First-principles data

r2SCANh run on Zn8Al8BiAs7S8 (Cm) finished: atomic volume = 21.7 Å^3/atom
r2SCAN+U run on orthorhombic yttrium tungstate finished: atomic volume = 21.1 Å^3/atom
r2SCAN run on Ta3Ni4Be2Si2 (Immm) finished: atomic volume = 12.2 Å^3/atom
r2SCAN run on La2RhO4 (I4/mmm) finished: atomic volume = 14.4 Å^3/atom
r2SCAN run on Y2CoRu (Fm-3m) finished: atomic volume = 19.7 Å^3/atom
r2SCAN run on BiW2S4Cl3 (P312) finished: atomic volume = 24.5 Å^3/atom
r2SCAN run on Ag2(BF4)F2 (Pmc21) finished: atomic volume = 14.8 Å^3/atom
r2SCAN+rVV10 run on AuAlTe2 (I-42d) finished: atomic volume = 29.6 Å^3/atom
r2SCAN run on Pt2SbTe3 (C2/m) finished: atomic volume = 25.3 Å^3/atom
r2SCAN+rVV10 run on Cd6Te5S (P3m1) finished: atomic volume = 32.9 Å^3/atom
r2SCAN+rVV10 run on GdIn17As6TeSe35 (P1) finished: atomic volume = 27.6 Å^3/atom
r2SCAN run on Dy12Si12O41 (C2/m) finished: atomic volume = 13.1 Å^3/atom
r2SCAN run on La12OCl34 (Pm) finished: atomic volume = 27.4 Å^3/atom
r2SCAN+rVV10 run on CsTaAs2 (C2/c) finished: atomic volume = 35.9 Å^3/atom
r2SCAN run on MnNi3 (I4/mmm) finished: atomic volume = 11.2 Å^3/atom; vs measured: MnNi3 (Pm-3m): volume 11.60 Å³/atom (diffraction)
r2SCANh run on Ag47InS24 (P2/m) finished: atomic volume = 20.7 Å^3/atom
r2SCAN+rVV10 run on IrCuAl2 (Fm-3m) finished: atomic volume = 13.2 Å^3/atom
r2SCAN run on Ta7Nb12N20 (P-6m2) finished: atomic volume = 10.8 Å^3/atom
r2SCAN run on Ti2ZnSb3 (C2/m) finished: atomic volume = 21.8 Å^3/atom
r2SCAN+rVV10 run on Cu4Te2SeS (I-42m) finished: atomic volume = 21.2 Å^3/atom
r2SCAN run on Ta4Si3O16 (I-43m) finished: atomic volume = 11.5 Å^3/atom
r2SCAN run on hafnium digermanide (Pmmn) finished: atomic volume = 18.1 Å^3/atom; vs measured: HfGe2 (Cmcm): volume 18.03 Å³/atom (diffraction)
LAK run on Mg10Zn11Al2Si21P44 (C2) finished: atomic volume = 20.2 Å^3/atom
r2SCAN run on Rb2HfGeO5 (Cmcm) finished: atomic volume = 15.1 Å^3/atom